- ordered Sn$_{0.875}$Si$_{0.125}$ in P3m1, #156: r2SCAN cell parameter a 4.540 angstrom, unit-cell edge length c 14.90 angstrom, ρ$_{calc}$ 5.361 g/cm³, average nearest-neighbour interatomic distance 2.753 angstrom, minimum first-shell distance around Si 2.630 angstrom, longest Si–neighbour distance in the first coordination sphere 2.727 angstrom
- Sr$_2$NiAsO$_6$ in Fm$\bar{3}$m, #225: PBE+U cell parameter a 7.836 angstrom
- Nb$_3$MoO$_8$ in C222, #21, +1.5% uniaxial strain along [001]: PBEsol cell parameter a 5.600 angstrom, b 8.563 angstrom, unit-cell edge length c 5.749 angstrom, ρ$_{calc}$ 6.055 g/cm³, average nearest-neighbour interatomic distance 1.985 angstrom, minimum first-shell distance around O 1.945 angstrom
- SrCo2O3 in Cmmm, +0.8% biaxial strain in the (010) plane: PBE cell parameter a 3.865 angstrom, b 11.34 angstrom, unit-cell edge length c 3.713 angstrom, ρ$_{calc}$ 5.170 g/cm³, average nearest-neighbour interatomic distance 1.996 angstrom, minimum first-shell distance around Co 1.843 angstrom
- ordered Sn$_{0.5}$Ge$_{0.5}$Se$_{0.25}$Te$_{0.75}$ in Cm, #8, +1.5% uniaxial strain along [001]: r2SCAN cell parameter a 14.36 angstrom, b 4.270 angstrom, unit-cell edge length c 7.954 angstrom, ρ$_{calc}$ 5.903 g/cm³, average nearest-neighbour interatomic distance 2.823 angstrom, minimum first-shell distance around Ge 2.808 angstrom
- MnCoPdNi in Pmm2, #25, -1% biaxial strain in the (001) plane: PBE cell parameter a 2.655 angstrom, b 3.570 angstrom, unit-cell edge length c 5.348 angstrom, ρ$_{calc}$ 9.139 g/cm³, average nearest-neighbour interatomic distance 2.501 angstrom, minimum first-shell distance around Pd 2.589 angstrom
- C15 CaPd2 in Fd-3m: r2SCAN cell parameter a 7.680 angstrom, ρ$_{calc}$ 7.417 g/cm³, average nearest-neighbour interatomic distance 2.872 angstrom [measured: a = 7.665 Å (powder)]
- MgNiV4O8 in Cc: PBE+U cell parameter a 10.41 angstrom, b 6.047 angstrom, unit-cell edge length c 10.52 angstrom, lattice parameter β (conventional cell) 108.9 deg
- Ag$_2$In in P6$_3$/mmc, #194: PBE cell parameter a 4.836 angstrom, unit-cell edge length c 5.857 angstrom, ρ$_{calc}$ 9.253 g/cm³, average nearest-neighbour interatomic distance 2.838 angstrom, minimum first-shell distance around In 2.792 angstrom, longest In–neighbour distance in the first coordination sphere 3.153 angstrom
- Ni$_2$PClBr$_2$, freestanding sheet, +3% uniaxial strain in its plane, at right angles to a shortest lattice vector: PBEsol cell parameter a 3.447 angstrom, b 4.791 angstrom, average nearest-neighbour interatomic distance 2.314 angstrom, z$_{max}$ − z$_{min}$ of the atomic positions 5.137 angstrom, minimum first-shell distance around Br 2.374 angstrom, longest Br–neighbour distance in the first coordination sphere 2.399 angstrom
- Li$_2$BaTa$_2$O$_7$ in I4/mmm, #139, +0.75% uniaxial strain along [110]: r2SCAN cell parameter a 4.003 angstrom, unit-cell edge length c 18.05 angstrom, ρ$_{calc}$ 7.175 g/cm³, average nearest-neighbour interatomic distance 2.048 angstrom, minimum first-shell distance around Ta 1.862 angstrom, longest Ta–neighbour distance in the first coordination sphere 2.155 angstrom
- Nb3TaCN2 in I4mm, at 6 GPa: PBE cell parameter a 4.391 angstrom, unit-cell edge length c 8.679 angstrom, ρ$_{calc}$ 9.917 g/cm³, average nearest-neighbour interatomic distance 2.141 angstrom, avg. NN distance at the Ta site (5 neighbors) 2.178 angstrom